Computed values

tetragonal Y2SeO6 (I-42m) | HSE06 hybrid DFT | computed band gap Eg: 5.7 eV
trigonal W2MoSe4Te2 (P3m1) | HSE06+D3 (remark: doubtful) | electron band mass: 0.47 mₑ
cubic Lu3TiO (Pm-3m) | SevenNet-0 (machine-learned potential) | cell volume per atom: 20 Å3/atom
monoclinic Ta4ReTe10 (Cm) | HISS | computed band gap Eg: 0.0 eV
Ca2MgAg4Al3 (P-4m2), on the lattice of Ca2MgAg4Ga3 | PET-MAD-S 1.6 (machine-learned potential) | Hill-averaged shear modulus GH: 15.38 GPa | isotropic Young's modulus in the Voigt–Reuss–Hill (VRH) scheme: 42.69 GPa | elastic stiffness c11: 64.77 GPa | elastic stiffness c12: 59.98 GPa | elastic stiffness c13: 60.14 GPa | elastic stiffness c33: 87.93 GPa
Au8Cd3 (C2/m), on the lattice of Au8Ag3 | TM | density of electronic states g(E) within roughly 0.4 eV on either side of the Fermi level: 0.281 states/eV per atom
tetragonal Ta2W2Co (I4/mmm) | optB88-vdW (remark: not the ground state) | density of electronic states g(E) within roughly 0.2 eV on either side of the Fermi level: 1.020 states/eV per atom | spin polarization ratio near the Fermi energy: 16.77 % | max. atomic spin moment ms: 0.356 μB
In2Ga3As5 (Imm2), +1% biaxial strain in the (001) plane | GFN1-xTB (tight binding) | cell volume per atom: 25 Å3/atom
rhombohedral La2Zn17 (R-3m) | r2SCAN meta-GGA | computed band gap Eg: 0.0 eV
monoclinic SiH2Br2 (C2/c), under 6 GPa pressure | HSE06+D3 | a: 12.62 angstrom | b: 3.964 angstrom | length of lattice vector c: 14.04 angstrom | density: 3.861 g/cc | ⟨dNN⟩: 1.754 angstrom | shortest Br–X distance (X in the first shell): 2.200 angstrom
rhombohedral Cs2FeSe2O6 (R-3m) | GGA-PBEsol | net spin moment: 0.4 Bohr magnetons per atom
Hf2ZrWNi2Si6 (Cm) | SevenNet-0 (machine-learned potential) | formation energy from the elements: -0.5 eV/atom
tetragonal Ca2B2SiO7 (P-421m), [100] axis strained by +2%, remaining dimensions unchanged | r2SCAN meta-GGA | ⟨dNN⟩: 1.645 angstrom | shortest B–X distance (X in the first shell): 1.383 angstrom | largest B–ligand distance in the first coordination shell: 1.611 angstrom
orthorhombic Pb2SnS3 (Immm), relaxed from the Imm2 structure | GGA-PBEsol | formation energy from the elements: -0.5 eV/atom
alpha-Y2Si2O7 (P-1) | r2SCAN meta-GGA | a: 6.608 angstrom | b: 6.637 angstrom | length of lattice vector c: 12.03 angstrom | density: 4.371 g/cc | ⟨dNN⟩: 1.732 angstrom | shortest Y–X distance (X in the first shell): 2.188 angstrom [measured: a = 6.586, b = 6.629, c = 12.027 Å (X-ray powder diffraction, on the paper's own axes), density 4.18 g/cm³ (α, theoretical (X-ray) density)]
orthorhombic ScAgAlSn (Pmmm) | r2SCAN meta-GGA | a: 4.201 angstrom | b: 4.216 angstrom | length of lattice vector c: 4.381 angstrom | density: 6.390 g/cc | ⟨dNN⟩: 2.976 angstrom
tetragonal MnN (I4/mmm), +1% (100) biaxial strain | HSE06 hybrid DFT | density of electronic states g(E) within roughly 0.4 eV on either side of the Fermi level: 0.206 states/eV per atom | max. atomic spin moment ms: 3.600 μB [measured: unstrained MnN (θ, tetragonally distorted rocksalt, I4/mmm): ordered moment 3.3 μB (for Mn, 298 K, neutron powder diffraction)]
1T-NbSe2, uniaxially strained by +1.2% along [1-100] | PBEsol+DMFT | highest long-lived on-site d-electron moment in the paramagnetic (PM) phase: 0.186 μB | maximum short-time (τ = 0) d-shell moment: 1.708 μB | mass enhancement m*/m: 1.126
monoclinic LiScNbCoCu2Al3 (Pm) | PET-OMat-S (machine-learned potential) | bulk modulus B0: 100 GPa
MgZnGe (P63/mmc) | DFT-LDA | cell volume per atom: 18 Å3/atom
Ir7Zn (Fm-3m) | r2SCAN meta-GGA | cell volume per atom: 14 Å3/atom
tetragonal NbMoAl6 (P4/mmm) | rVV10 | cell volume per atom: 16 Å3/atom
orthorhombic TiCoSi (Pnma) | SevenNet-l3i5 (machine-learned potential) | cell volume per atom: 13 Å3/atom
rhombohedral Pb4Si3 (R3m), keeping the Sn4Si3 lattice | r2SCAN meta-GGA | ⟨dNN⟩: 2.599 angstrom | average Pb-site bond length (4 nearest neighbors): 2.722 angstrom
cubic LiNbRhAl (F-43m) | r2SCAN meta-GGA (remark: doubtful: the gap is so narrow that the bands may be inverted) | directional harmonic mean hole mass ⟨1/mh*⟩⁻¹: 0.258 mₑ
orthorhombic Li2ZnGeS4 (Ama2) | r2SCAN meta-GGA (remark: doubtful: it includes the strain energy of another functional's geometry) | formation energy from the elements: -1.0 eV/atom
CrOCl, free-standing 2D crystal, +1% in-plane uniaxial strain perpendicular to the shortest lattice vector | PBEsol+U | max. atomic spin moment ms: 3.057 μB | strain energy per atom: 1.046 meV atom⁻¹ | in-plane uniaxial stress (+ tensile, − compressive): 1.751 N/m
tetragonal CoPd4In5 (P4/mmm) | r2SCAN meta-GGA | computed band gap Eg: 0.0 eV
monoclinic Ga4Al3In3P4Sb6 (Cm), under 1.5 GPa pressure | HSE06 hybrid DFT | cell volume per atom: 26 Å3/atom
rhombohedral La2FeNiO6 (R-3) | GGA-PBEsol (remark: doubtful: the cells may be in different spin or electronic states, so their differences needn't come from the stated change) | net spin moment: 0.4 Bohr magnetons per atom
TaFeIrNi (Pmmm) | GGA-PBEsol | density of electronic states g(E) within roughly 0.2 eV on either side of the Fermi level: 0.592 states/eV per atom | average electron speed at the Fermi level: 3.419 10⁵ m/s | spin polarization ratio near the Fermi energy: -48.72 % | max. atomic spin moment ms: 1.676 μB | μ_orb of the most magnetic element: 0.088 μB | Hill-averaged shear modulus GH: 138.2 GPa
cubic Ba2IrO6 (Fm-3m) | HSE06 hybrid DFT | formation energy from the elements: -1.4 eV/atom